r²SCANh gives delta-Er2S3 (with r2SCAN cell and atomic positions) (remark: 4f levels left out) a calculated bandgap energy of 2.37 eV. Experiment gives Er2S3 (P21/m) a band gap of 2.58 eV (monoclinic, single crystal).
PBE+D3 gives trigonal Te (P3121) a calculated bandgap energy of 0.00 eV. Measurements on Te (P3121) find a band gap of 0.34 eV (298 K).
HSE06+D3 gives filled skutterudite Os4EuSb12 a calculated bandgap energy of 0.34 eV.
HSEsol predicts that zircon (ZrSiO4) has a calculated bandgap energy of 6.55 eV. Experimentally, it has a band gap of 7.1 eV (estimate from synchrotron-excited luminescence spectra).